First-principles data

According to HSE06, cubic Cr2FeTe4 (Fd-3m, #227) has a total magnetic moment per atom of 0.33 Bohr magnetons per atom.
According to GGA-PBE, MgSb2O6 (P-421m) has a lowest optical phonon frequency at Γ (imaginary shown as negative) of 103.7 1/cm.
At the GGA-PBEsol level, orthorhombic indium bismuthide (Immm, #71) (-0.5% uniaxial strain along [100]) shows a V/N of 28.9 Å^3/atom. As measured, unstrained InBi (P4/nmm) has a volume of 29.88 Å³/atom (diffraction).
At the GGA-PBEsol level, Mo4BCP2 (P-3m1) shows a mean density of states in a window of roughly ±0.2 eV centred on E_F of 0.685 states/eV per atom.
According to LDA, CoAl (R-3m) (spins ferromagnetic) has a total magnetic moment per atom of 0.29 Bohr magnetons per atom.
At the GLLB-SC level, monoclinic Sc3InO6 (Pm, #6) (at 8 GPa) shows a calculated E_g^dir of 5.535 eV.
According to PET-OMat-S (machine-learned potential), tetragonal Ag3Pd (I4/mmm, #139) (+3% uniaxial strain along [001]) has an E_strained − E_unstrained of 2.081 meV per atom and a uniaxial stress (tension positive) of 1.397 GPa.
At the r²SCAN level, monoclinic ordered Cd0.75Zn0.25Te (Cm, #8) (+1.5% biaxial strain in the (001) plane) shows a V/N of 34.0 Å^3/atom.